Simulation summary

compound & space group & case & functional & remark & calculated energy gap [eV] & measured \\
\hline
RuIrCo (100) surface & Imm2 & 6.7 Å thin film & RPBE & - & 0.00 & - \\
Cd4STe3 & Pmm2 & - & PBE0 & - & 2.13 & - \\
Rh3Te2 & Cmcm & - & DFT-PBEsol & - & 0.00 & - \\
In2Ga2AlP5 & R3m & - & HSEsol & - & 1.57 & - \\
Sc4AlInN6 & C2/m & - & DFT-HSE06 & - & 2.06 & - \\
Cs2SnBr2I4 & I4/mmm & - & DFT-PBEsol & doubtful: the gap is so narrow that the bands may be crossed or inverted & 0.11 & Cs2SnBr2I4 (alloy, Fm-3m): band gap 1.4 eV (film, from diffuse reflectance spectra) \\
Y8BiSb3S6 & P-6m2 & - & DFT-PBEsol & - & 0.00 & - \\
Pb8TeSSe6 & P2/m & - & rev-vdW-DF2 & - & 0.28 & - \\
GaP (gallium phosphide) & - & - & DFT-r2SCAN & - & 1.90 & band gap 2.26 eV (300 K) \\
Si (silicon) & - & (111)-oriented surface, 9.4 Å film with H-terminated surfaces & rSCAN & - & 1.33 & bulk Si (Fd-3m): band gap 1.11 eV (298 K) \\
3R-tungsten disulfide & - & atomically thin sheet, number of layers: 4 & PBE+D3(BJ) & - & 1.04 & WS2 (R3m): optical gap 2.0 eV (nanostructure, 1 layer, 295 K, photoluminescence) \\
delta′-niobium nitride & - & - & rev-vdW-DF2 & - & 0.00 & NbN (Fm-3m): band gap 0 eV (a metal, no gap) \\
monoclinic indium monoselenide & - & atomically thin sheet, number of layers: 3 & HSE06@PBE & - & 1.97 & InSe (gamma, layered, R3m): optical gap 1.69 eV (few layers, 3 layers, 300 K, photoluminescence) \\
MgHgSi2S6 & R3 & - & WC & - & 1.29 & - \\
orthorhombic GeS & Pnma & sheet, 1 layer & rev-vdW-DF2 & - & 1.65 & GeS (Pnma): band gap 1.6 eV (nanostructure, 60 layers, absorption edge) \\
Bi3SbS6 & - & sheet & HSE06@PBE & - & 1.44 & - \\
zinc-blende SiGe & F-43m & - & PW91 & - & 0.68 & Si0.5Ge0.5 (alloy, amorphous): optical gap 1.43 eV (film, hydrogenated a-Si,Ge:H, about 50 at.% Ge, magnetron sputtered, Tauc plot) \\
BiSbSeTe2 & R3m & atomically thin sheet, number of layers: 2 & PBE+D3(BJ) & - & 0.45 & - \\
Mg2HfZrO6 & R3 & - & HSEsol & - & 6.36 & - \\
LiBeAs & P4/nmm & (100) surface, 14.9 Å film & DFT-PBE & - & 1.21 & - \\
Sn2Ge4Se3Te3 & Cm & (010) surface, 18.8 Å film & HSE06@PBE & - & 0.57 & - \\
GeHfSiO6 & P2 & - & HSEsol & - & 6.18 & - \\
Hf2ZrTiN4Br4 & Fmm2 & - & rev-vdW-DF2 & - & 1.44 & - \\
Lu2O3 (lutetium oxide) & - & slab cut parallel to the (0001) plane, ~12 Å thick & DFT-HSE06 & - & 5.41 & - \\
Ni (nickel) & - & - & DFT-r2SCAN & - & 0.00 & band gap 0 eV (a metal, no gap) \\
rhombohedral graphite (carbon) & R-3m & atomically thin sheet, number of layers: 4 & DFT-PBEsol & - & 0.00 & C (graphene, P6/mmm): band gap 0.26 eV (film, epitaxial monolayer on SiC, substrate-induced gap) \\
Li2AgSn (110) surface & Fm-3m & 8.9 Å thin film & rSCAN & - & 0.00 & - \\
Zr2TiGeO8 & Pmmm & - & WC & - & 1.35 & - \\
PbF2 (lead fluoride) & Fm-3m & (111)-oriented surface, 13.6 Å thin film & DFT-PBE & - & 4.27 & bulk PbF2 (CaF2 type, Fm-3m): band gap 5.0 eV (approximate) \\
H2P2ZrO6 & P-3m1 & atomically thin sheet, number of layers: 2 & DFT-HSE06 & - & 6.11 & - \\
r-boron nitride & - & atomically thin sheet, number of layers: 1 & rev-vdW-DF2 & doubtful & 4.29 & BN (R3m): optical gap 6.15 eV (film, 1 layer, 4 K, deep-UV reflectance contrast) \\
α-CTa2 (11-20) surface & P-3m1 & 4.6 Å thin film & DFT-PBEsol & - & 0.00 & bulk CTa2 (P-3m1): band gap 0 eV (a metal, no gap) \\